First-principles data

* ordered InAs0.25Sb0.75 [No. 115], at 2 GPa: PBE lattice constant a 4.562 Å, lattice constant c 12.77 Å, density 5.620 g/cm³, mean distance to the nearest neighbour 2.769 Å, shortest distance from In to its first shell of neighbours 2.694 Å, longest distance from In to its first shell of neighbours 2.817 Å
* ordered Na0.5Li0.5FeP [No. 99], +1% biaxial strain in the (001) plane: PBEsol lattice constant a 3.739 Å, lattice constant c 6.378 Å, density 3.791 g/cm³, mean distance to the nearest neighbour 2.389 Å, shortest distance from Na to its first shell of neighbours 2.863 Å, longest distance from Na to its first shell of neighbours 3.739 Å
* Cd4SSeTe2 [R3m]: PBE lattice constant a 4.489 Å, lattice constant c 44.04 Å, density 5.288 g/cm³, mean distance to the nearest neighbour 2.704 Å
* VTiW2O8 [No. 47], +1.5% biaxial strain in the (001) plane: PBE (remark: doubtful) lattice constant a 2.867 Å, lattice constant b 6.796 Å, lattice constant c 6.853 Å, density 7.393 g/cm³, mean distance to the nearest neighbour 1.989 Å, shortest distance from Ti to its first shell of neighbours 2.001 Å
* Mo3ZrSe3Te5 [No. 6], +1.5% biaxial strain in the (001) plane: PBE+D3(BJ) lattice constant a 6.486 Å, lattice constant b 3.412 Å, lattice constant c 12.79 Å, density 7.390 g/cm³, mean distance to the nearest neighbour 2.650 Å, shortest distance from Mo to its first shell of neighbours 2.517 Å
* HfO2 [Pca21], +1.5% biaxial strain in the (001) plane: PBE lattice constant a 5.347 Å, lattice constant b 5.124 Å, lattice constant c 5.040 Å, density 10.13 g/cm³, mean distance to the nearest neighbour 2.074 Å, shortest distance from O to its first shell of neighbours 2.051 Å; vs lab value: unstrained HfO2 (tetragonal, P42/nmc): density = 10.01 g/cm³ (theoretical density)
* MnCuO3 [No. 148]: PBE+U lattice constant a 5.029 Å, lattice constant c 13.78 Å
* Mn6ZrGe6 [No. 191]: PBE lattice constant a 5.122 Å, lattice constant c 8.136 Å; vs lab value: a = 5.155, c = 8.126 Å (powder, X-ray diffraction)
* ordered Ba0.5Sr0.5Si2 [No. 119], +1.5% biaxial strain in the (001) plane: PBEsol lattice constant a 4.565 Å, lattice constant c 13.85 Å, density 3.882 g/cm³, mean distance to the nearest neighbour 2.638 Å, shortest distance from Si to its first shell of neighbours 2.311 Å, longest distance from Si to its first shell of neighbours 2.543 Å
* ordered In0.2Ga0.8P0.6As0.4 [No. 160]: PBEsol lattice constant a 3.969 Å, lattice constant c 48.69 Å, density 4.774 g/cm³, mean distance to the nearest neighbour 2.388 Å, shortest distance from P to its first shell of neighbours 2.343 Å, longest distance from P to its first shell of neighbours 2.485 Å
* ordered Ga0.8Al0.2P0.2As0.8 [No. 119]: PBEsol lattice constant a 3.976 Å, lattice constant c 28.03 Å, density 4.769 g/cm³, mean distance to the nearest neighbour 2.426 Å
* CdMnBa2O4 [No. 123]: PBEsol lattice constant a 3.852 Å, lattice constant c 9.163 Å, density 6.179 g/cm³, mean distance to the nearest neighbour 2.217 Å, shortest distance from O to its first shell of neighbours 1.926 Å, longest distance from O to its first shell of neighbours 1.931 Å
* ordered Ga0.5Al0.5N [No. 156], +0.75% biaxial strain in the (0001) plane: PBE lattice constant a 3.195 Å, lattice constant c 5.124 Å, density 4.571 g/cm³, mean distance to the nearest neighbour 1.927 Å, shortest distance from Ga to its first shell of neighbours 1.960 Å, longest distance from Ga to its first shell of neighbours 1.986 Å
* Mo3Zr3Si2 [No. 155], -1% biaxial strain in the (0001) plane: PBEsol lattice constant a 7.172 Å, lattice constant c 8.855 Å, density 7.801 g/cm³, mean distance to the nearest neighbour 2.604 Å, shortest distance from Mo to its first shell of neighbours 2.543 Å, longest distance from Mo to its first shell of neighbours 3.148 Å
* YB3O6 [Ibam], -2.4% biaxial strain in the (100) plane: r2SCAN lattice constant a 6.165 Å, lattice constant b 8.127 Å, lattice constant c 7.573 Å, density 3.804 g/cm³, mean distance to the nearest neighbour 1.456 Å, shortest distance from B to its first shell of neighbours 1.326 Å
* ordered W0.25Mo0.75Te2 [No. 6], +1% uniaxial strain along [010]: PBE+D3(BJ) lattice constant a 6.297 Å, lattice constant b 3.510 Å, lattice constant c 13.31 Å, density 8.443 g/cm³, mean distance to the nearest neighbour 2.736 Å, shortest distance from Mo to its first shell of neighbours 2.700 Å